Computed values

HSE predicts that Tl3CuSb2Te2 (P-4m2) has a cell volume per atom of 34 Å³/atom. HISS gives Ru5PdTa2Si4 (I4/mmm) a cell volume per atom of 13 Å³/atom. PET-OMat-S (machine-learned potential) predicts that Ga3SbTe2 (P-3m1) has a cell volume per atom of 25 Å³/atom. GGA-PBEsol gives Ti2CSb (P6_3/mmc) a cell volume per atom of 15 Å³/atom. SG4 predicts that Ga2Cd3ZnSr2Si2 (C2) has a cell volume per atom of 21 Å³/atom. MS0 predicts that Cr3V2 (I4/mmm) ((110)-plane biaxial strain: -1%) has a cell volume per atom of 12 Å³/atom. CHGNet 0.3.0 (machine-learned potential) predicts that Ti6SeO5 (P-62m) ((10-10)-plane biaxial strain: -1%) has a cell volume per atom of 11 Å³/atom. HISS gives Zr4InScN6 (C2/m) a cell volume per atom of 12 Å³/atom. BEEF-vdW predicts that WMo2STe3Se2 (Cm) (+3% biaxial strain in the (001) plane) has a cell volume per atom of 26 Å³/atom. r²SCAN gives Cu3Ni4 (R3) a cell volume per atom of 11 Å³/atom. HSE predicts that InAlP2 (R3m) has a cell volume per atom of 23 Å³/atom. GGA-PBEsol predicts that In2YCsBr6 (R3) has a cell volume per atom of 39 Å³/atom. HSE gives D022 niobium trialuminide a cell volume per atom of 16 Å³/atom. When KBO2 (R-3c) is measured, the volume is 14.37 Å³/atom (diffraction). SevenNet-0 (machine-learned potential) gives potassium metaborate (I-42d) a cell volume per atom of 10 Å³/atom. GGA-PBEsol predicts that CoNiTa (P6_3/mmc) has a cell volume per atom of 13 Å³/atom. WC predicts that InSc2LuN (P4/mmm) has a cell volume per atom of 18 Å³/atom. GGA-PBEsol gives ZnCo4Cr3 (R-3m) a cell volume per atom of 11 Å³/atom. In the lab, C5H3ClN2O2 (P1) at ambient pressure shows a volume of 11.50 Å³/atom (100 K, diffraction). vdW-DF3-opt1 gives C5H3ClN2O2 (P1) (at 6 GPa) a cell volume per atom of 9 Å³/atom. LAK gives SnGeCO6 (P312) a cell volume per atom of 9 Å³/atom. Measurements on BaF2 (Fm-3m) find a volume of 19.86 Å³/atom (diffraction). PET-MAD-S 1.6 (machine-learned potential) predicts that cubic barium fluoride (Fm-3m) (initial symmetry C2/m) has a cell volume per atom of 20 Å³/atom. r²SCAN gives ZnMg3O4 (P3m1) a cell volume per atom of 12 Å³/atom. r2SCAN+D3(BJ) predicts that CaBi2ZrO6 (R3) (at 4.5 GPa) has a cell volume per atom of 14 Å³/atom. LDA gives MgY2Al7 (P-4m2) a cell volume per atom of 20 Å³/atom. SOGGA11 gives Pt2Co (C2/m) a cell volume per atom of 14 Å³/atom. GGA-PBEsol gives GaB2P3 (P3m1) a cell volume per atom of 14 Å³/atom. HSE12 predicts that NiV3Ti2 (R-3m) has a cell volume per atom of 14 Å³/atom. HISS predicts that SnMn (P2_13) has a cell volume per atom of 22 Å³/atom. r2SCAN+SOC gives CuAg5 (P-3m1) a cell volume per atom of 16 Å³/atom. PET-MAD-S 1.6 (machine-learned potential) gives PbLiF3 (R3m) a cell volume per atom of 12 Å³/atom. r²SCAN predicts that ScY3P4 (Pm-3m) has a cell volume per atom of 22 Å³/atom. r2SCAN+SOC predicts that Sc4As3S (Cmmm) ((001)-plane biaxial strain: +2%) has a cell volume per atom of 20 Å³/atom. r2SCAN+rVV10 gives Pb3V2NbMg6 (C2/m) a cell volume per atom of 20 Å³/atom.